Benchmark for C24H20BCs (I-42m)

### Volume
| source | value | notes |
|---|---|---|
| r²SCAN+rVV10 | 10.98 Å³/atom | calculated |
| lab | 11.66 Å³/atom | 295 K, diffraction |
| lab | 11.29 Å³/atom | 100 K, diffraction |